Q: What does PBE+D3(BJ) give for monoclinic Hg3 S2 Se1 (C2, monoclinic) (remark: without LO-TO splitting)?
A: The highest zone-center phonon frequency is 318 cm⁻¹.

Q: What does DFT-PBEsol give for CaC2-type strontium carbide?
A: The computed smallest direct gap is 2.251 eV.

When Si2N2O (Cmc21) is measured, the refractive index is 1.74 (at 589 nm, least principal value).
Q: What does DFT-PBEsol give for Si2N2O (Cmc21)?
A: The lowest optical phonon at the zone centre (negative if imaginary) is 175.4 cm⁻¹, the mean electronic relative permittivity is 3.392 and the long-wavelength refractive index (mean over directions) is 1.842.

Q: What does DFT-PBEsol give for rhombohedral C5 Ta4 Zr1 (R3̄m, rhombohedral) (+1.6% [0001] uniaxial strain)?
A: The volume is 11 Å³ per atom.

Q: What does PBE+D3(BJ) give for Bi2Sb2Se3STe2 (R3m)?
A: The formation energy is -0.3 eV per atom.

Q: What does PET-OMAD-S (machine-learned potential) give for inverse spinel zinc orthostannate (Imma, orthorhombic)?
A: The volume is 12 Å³ per atom.

Task: estimate the DFT-PBE result for orthorhombic Ag1 Ni1 O4 (Amm2, orthorhombic).
Answer: formation energy 0.0 eV per atom

Q: What does DFT-PBE give for a sheet of Ge1 S6 Ta1 V1 (in-plane uniaxial ε = +1.5%, ⊥ shortest lattice translation)?
A: The energy relative to the unstrained cell is 1.542 meV/atom and the uniaxial stress, positive in tension is 0.989 N/m.

Q: What does DFT-PBEsol give for Ba2MnFeO6 (P4/mmm) (-0.8% uniaxial strain along [100]) (remark: doubtful: differences from other cells or methods may come from unequal k-meshes, smearings or other settings)?
A: The largest spin moment on one atom is 2.802 μB.

Q: What does revPBE give for tetragonal Ni1 Si1 Ti2 (I4̄m2, tetragonal) (lattice parameters set to Mn₂NiSi values)?
A: The net magnetic moment is 0.0 μB per atom.

Q: What does PBE+D3 give for tetragonal Br4 C1 Mg4 (I4/mmm, tetragonal) (pressure: 6 GPa)?
A: The volume is 18 Å³ per atom.

Q: What does PBE+D3(BJ) give for MgZnO2 (Ima2)?
A: The formation energy is -2.1 eV per atom.

As measured, ScAlO3 (Pnma) at ambient pressure has a volume of 9.30 Å³/atom (diffraction).
Q: What does PET-OMat-S (machine-learned potential) give for rhombohedral scandium aluminate (ScAlO₃) (R3̄c, rhombohedral) (pressure: 20 GPa)?
A: The volume is 9 Å³ per atom.

Task: estimate the DFT-PBEsol result for orthorhombic ordered Ga₀.₅Al₀.₅P₀.₅Sb₀.₅ (Pmm2, orthorhombic) (remark: doubtful: the gap is so narrow that the bands may be inverted).
Answer: mean electron effective mass 0.15 electron masses

Task: estimate the DFT-r2SCAN result for tetragonal Br4 Cu2 Hg1 (I4̄2m, tetragonal).
Answer: formation energy -0.5 eV per atom

Q: What does DFT-PBE give for TaB (Fm-3m) (on the lattice of TaC) (remark: without LO-TO splitting)?
A: The highest zone-center phonon frequency is 655 cm⁻¹.

Task: estimate the DFT-r2SCAN result for rhombohedral Ga1 O3 Y1 (R3c, rhombohedral).
Answer: computed band gap 4.7 eV

Task: estimate the PBE0@PBE result for diopside (CaMgSi2O6) (C2/c) (+2% biaxial strain in the (001) plane).
Answer: computed band gap 7.6 eV

Q: What does PET-MAD-S 1.6 (machine-learned potential) give for trigonal Ge2 Pb3 Sn1 (P3m1, trigonal)?
A: The bulk modulus is 42 GPa.

Q: What does DFT-PBE give for triclinic Ge2 Hf1 N4 O2 Si1 (P1, triclinic) (+2% strain along [010], no Poisson relaxation)?
A: The mean distance to the nearest neighbour is 1.775 Å, the shortest distance from Ge to its first shell of neighbours is 1.797 Å and the longest distance from Ge to its first shell of neighbours is 1.901 Å.

In experiments on Cr (Im-3m), the volume is 11.99 Å³/atom (diffraction).
Q: What does DFT-PBE give for cubic chromium (Cr) (Im3̄m, cubic) (remark: doubtful)?
A: The volume is 12 Å³ per atom.

Q: What does DFT-PBEsol give for hexagonal Br1 Ca2 P1 (P6̄m2, hexagonal)?
A: The elastic constant C33 is 123.3 GPa, the elastic constant C44 is 17.33 GPa and the Poisson's ratio (Hill average) is 0.358.

Task: estimate the LAK result for CdAlTlTe4 (I-4).
Answer: hole mass (harmonic mean over directions) 0.252 m_e

Q: What does DFT (LDA) give for hexagonal FeTe (P63/mmc) (started as P63/mmc) (remark: doubtful: it includes the strain energy of another functional's geometry)?
A: The formation energy is -0.1 eV per atom.